Computed values

K2SeCl4 [I4/mmm, No. 139], lattice parameters set to K2TeCl4 values / WC / theoretical energy gap 2.16 eV
Cs2CdCl3I [I4mm, No. 107], lattice parameters set to Cs2PbCl3I values / r2SCAN+D3(BJ) / theoretical direct gap Eg,dir 3.346 eV
W2AlC [P63/mmc, No. 194] / r2SCAN+SOC / electronic DOS in a window of about ±0.2 eV centered on the Fermi energy 0.661 states/eV per atom
Sc3Ni2Zn [P4/mmm, No. 123] / DFT-HSE06 / cell volume per atom 16.7 Å³ per atom
HfFe4Pd [F-43m, No. 216] / DFT-PBEsol (remark: without LO-TO splitting) / ω_max(Γ) 373 cm⁻¹
In4NPAs2 [R3m, No. 160], uniaxially strained by +1% along [1-100] / DFT-r2SCAN (remark: without LO-TO splitting) / ω_max(Γ) 503 cm⁻¹
YTi2 [R-3m, No. 166] / optPBE-vdW / electronic DOS in a window of about ±0.2 eV centered on the Fermi energy 1.472 states/eV per atom / average band velocity magnitude at EF 2.292 10⁵ m/s
KCl2F [P4/mmm, No. 123] / DFT (LDA) / cell volume per atom 22.1 Å³ per atom
Au2CdGeS3Te [Cm, No. 8] / DFT-r2SCAN (remark: doubtful: two programs disagree under PBEsol) / β (conventional cell) 125.6 deg
MnOsAl [P4/nmm], -2% uniaxial strain along [100] / DFT-PBEsol (remark: without LO-TO splitting) / ω_max(Γ) 358 cm⁻¹
TiNb2RuN2 [Imm2], on the lattice of TiMo2RuN2 / DFT-HSE06 / theoretical energy gap 0.00 eV
K2BaCd2O4 [C2/m, No. 12] / DFT (LDA) (remark: doubtful: it includes the strain energy of another functional's geometry) / heat of formation -1.70 eV atom⁻¹
ZnP2 [Pna21], on the lattice of HgP2 / DFT-HSE06 / theoretical energy gap 2.21 eV; vs lab value: unstrained ZnP2 (P41212): band gap = 2.14 eV (300 K, indirect absorption edge)
In3PS3 [Cm] / PET-OMAD-S (machine-learned potential) / lowest zone-center optical phonon frequency (negative if imaginary) 33.58 cm⁻¹
FeCo2Ge [P4/mmm, No. 123] / DFT-r2SCAN / total magnetic moment per atom 1.48 μB per atom; vs lab value: FeCo2Ge (full-Heusler, Fm-3m): saturation moment per atom = 1.385 μB
Mg2Cu3P [R-3m, No. 166], lattice parameters set to Mg2Cu3As values / DFT-HSE06 (remark: without LO-TO splitting) / ω_max(Γ) 266 cm⁻¹